PBE gives InAlO₃ (P6₃/mmc, No. 194) a D_calc of 5.609 g/cc, a nearest-neighbor distance averaged over all atoms of 1.958 Å, a lattice constant a of 3.285 Å, a length of lattice vector c of 12.02 Å and an average distance from the Al site to its 5 nearest neighbors of 1.898 Å.

r2SCAN predicts that ZrTa₃Si₈ (Amm2, No. 38) has a volume of 15 Å³ per atom.

r2SCAN gives Cr (Im3̄m, No. 229) a volume of 11 Å³ per atom. Experiment gives Cr (Im-3m) a volume of 11.99 Å³/atom (diffraction).

PBE gives Mn₄Al₁₃P₄ (F4̄3m, No. 216) a maximum site-projected spin moment of 1.190 μB.